Benchmark for Bi2(SeO3)3 (P21/c)

Volume
- calculated, r2SCAN+rVV10: 15 Å³/atom
- calculated, DFT (r2SCAN): 15.62 Å³/atom
- calculated, hybrid DFT (HSE06): 16.31 Å³/atom
- measured: 15.25 Å³/atom (293 K, diffraction)